SnSi2 (Imm2), (010) surface, 12.3 Å film, hydrogen-capped by GGA-PBEsol → valence band maximum below the vacuum level 4.43 eV
GeS (R3m), 2D sheet, N = 2 layers by LDA (remark: doubtful) → valence band maximum below the vacuum level 6.28 eV [lab value: GeS (orthorhombic (GeS-type, Pnma)): ionisation energy = 5.7 eV (photoemission)]
wurtzite BP (P63mc), (10-10) surface, 8.3 Å film by TPSS → valence band maximum below the vacuum level 5.09 eV
Hf$_2$S$_3$Se, 2D sheet by LDA → valence band maximum below the vacuum level 6.24 eV
polar orthorhombic ZrO$_2$, (100) surface plane, 7.9-Å-thick slab by GGA-PBE → valence band maximum below the vacuum level 7.27 eV
InAl$_2$Sb$_3$ (Imm2), (100) surface plane, 8.9-Å-thick slab by r²SCAN → valence band maximum below the vacuum level 5.01 eV
Ta$_2$O$_5$ (Pmmn), (010) surface plane, 6.6-Å-thick slab by GGA-PBE → valence band maximum below the vacuum level 5.61 eV
Bi$_2$O$_2$Te, (101)-oriented slab, thickness ≈ 8 Å, indices referred to the ordered cell by r2SCAN+D3(BJ) → valence band maximum below the vacuum level 4.27 eV
galena (PbS), (110) surface plane, 18.8-Å-thick slab by GGA-PBEsol → valence band maximum below the vacuum level 4.26 eV [lab value: PbS (Fm-3m): ionisation energy = 5 eV (photoemission threshold)]
rutile TiO2 (P42/mnm), (001) surface, 8.8 Å film by r²SCAN → valence band maximum below the vacuum level 6.60 eV [lab value: ionisation energy = 7.36 eV (single crystal, (001) face, photoelectron spectroscopy)]
FeOCl-type TiNI, 2D sheet, N = 2 layers by SCAN → valence band maximum below the vacuum level 5.42 eV
GeBi2Se2Te2 (R3m), sheet, 2 layers by LDA (remark: doubtful: the k-points may have missed a band edge, or a crossing of bands) → valence band maximum below the vacuum level 5.31 eV